DFT results

Measurements on OsSe2 (Pa-3) find a formation enthalpy of -136 kJ/mol (powder, 298 K, torsion effusion decomposition pressures). When pyrite-type osmium diselenide is calculated with PBEsol, the ΔHf is -0.2 eV atom⁻¹.
We ran LDA on Cu2AgGe (Fm-3m, cubic) and found that its ΔHf is 0.1 eV atom⁻¹.
When AgCu3Br4 (Pm-3m, cubic) is calculated with BLYP (remark: doubtful: it includes the strain energy of another functional's geometry), the ΔHf is -0.1 eV atom⁻¹.
In experiments on Hf2Si (I4/mcm), the formation enthalpy is -190 kJ/mol (298 K). We ran r2SCAN on dihafnium silicide (I4/mcm, tetragonal) and found that its ΔHf is -0.8 eV atom⁻¹.
When W2Nb2CN (P4mm, tetragonal) is calculated with PBEsol, the ΔHf is -0.6 eV atom⁻¹.
We ran PBEsol on ordered Ta0.75Nb0.25C (P4/mmm, tetragonal) and found that its ΔHf is -0.7 eV atom⁻¹.
We ran SCAN on silver hexachloroplatinate(IV) (Fm-3m, cubic) (remark: doubtful: it includes the strain energy of another functional's geometry) and found that its ΔHf is -0.5 eV atom⁻¹.
When PtZrSi (F-43m, cubic) is calculated with PET-OMAD-S (machine-learned potential), the ΔHf is -1.1 eV atom⁻¹.
We ran PBEsol on Zn2TlY3 (P-3m1, trigonal) and found that its ΔHf is -0.4 eV atom⁻¹.
When VMoC (P3m1, trigonal) is calculated with r2SCAN, the ΔHf is -0.4 eV atom⁻¹.
We ran PBEsol on MoTiN (R3m, rhombohedral) and found that its ΔHf is -0.9 eV atom⁻¹.
We ran vdW-DF2 on Pt7Cu (Fm-3m) and found that its ΔHf is -0.1 eV atom⁻¹.
In experiments on NbSn0.3333 (alloy, Pm-3n), the formation enthalpy is -21.59 kJ/mol, or -0.1678 eV/atom (298 K, Knudsen effusion mass spectrometry at high temperature). We ran r2SCAN on A15 Nb3Sn (Pm-3n) and found that its ΔHf is -0.2 eV atom⁻¹.
When MoWTaN3 (P3m1, trigonal) is calculated with optB86b-vdW, the ΔHf is -0.7 eV atom⁻¹.
When Sb3AlP4 (P-4m2, tetragonal) is calculated with r2SCAN, the ΔHf is 0.2 eV atom⁻¹.
We ran PW91 on NbHfCN (P3m1, trigonal) and found that its ΔHf is -1.1 eV atom⁻¹.
When HgNaF2 (R-3m, rhombohedral) is calculated with SevenNet-l3i5 (machine-learned potential) (remark: doubtful: it relaxed to a cell whose proportions differ from the given one's by over 8%), the ΔHf is -1.8 eV atom⁻¹.
We ran WC on lanthanum nickel borocarbide (I4/mmm, tetragonal) (remark: doubtful: it includes the strain energy of another functional's geometry) and found that its ΔHf is -0.5 eV atom⁻¹.
We ran r2SCAN+rVV10 on ordered W0.5Mo2.5Pt (P-4m2, tetragonal) (remark: doubtful: it includes the strain energy of another functional's geometry) and found that its ΔHf is -0.1 eV atom⁻¹.
When magnesium germanium diarsenide (P3m1, trigonal) is calculated with AM05, the ΔHf is -0.1 eV atom⁻¹.
We ran optB88-vdW on CuAgIrRu (P3m1, trigonal) and found that its ΔHf is 0.2 eV atom⁻¹.
When Hf2NbC2N (I4mm) is calculated with rev-vdW-DF2 (remark: doubtful: it includes the strain energy of another functional's geometry), the ΔHf is -1.3 eV atom⁻¹.
We ran PET-OMat-S (machine-learned potential) on Au3CsTe2 (P-3m1, trigonal) and found that its ΔHf is -0.4 eV atom⁻¹.
We ran PET-OMat-S (machine-learned potential) on Ag2CuRh (P4/mmm, tetragonal) and found that its ΔHf is 0.2 eV atom⁻¹.
We ran PBE on SnAgPdSb (P3m1, trigonal) and found that its ΔHf is -0.2 eV atom⁻¹.
We ran PET-MAD-S 1.6 (machine-learned potential) on CdZnS2 (R3m) and found that its ΔHf is -0.9 eV atom⁻¹.
We ran RPBE on HfWN2 (P-6m2, hexagonal) and found that its ΔHf is -0.7 eV atom⁻¹.
When AlPbGeH (P3m1, trigonal) is calculated with LDA, the ΔHf is 0.1 eV atom⁻¹.
Measurements on ZnSe (F-43m) find a formation enthalpy of -163 kJ/mol (298 K). We ran rSCAN on zinc-blende ZnSe (F-43m, cubic) and found that its ΔHf is -0.9 eV atom⁻¹.
We ran SevenNet-l3i5 (machine-learned potential) on MgHgS2 (P-4m2) and found that its ΔHf is -0.8 eV atom⁻¹.
When RhPtTi2 (P4/mmm) is calculated with PBEsol, the ΔHf is -0.8 eV atom⁻¹.
We ran PBE on ordered Si0.5Ge0.5 (P-6m2, hexagonal) and found that its ΔHf is 0.0 eV atom⁻¹.